Calculated properties

| Crystal | Symmetry | Theory | Mean atomic volume [A^3/atom] | measured |
|---|---|---|---|---|
| TbIr2Si2 | I4/mmm | PBEsol | 16.1 | volume = 16.22 Å³/atom (diffraction) |
| Ti5In | Amm2 | MACE-MPA-0 (machine-learned potential) | 18.0 | - |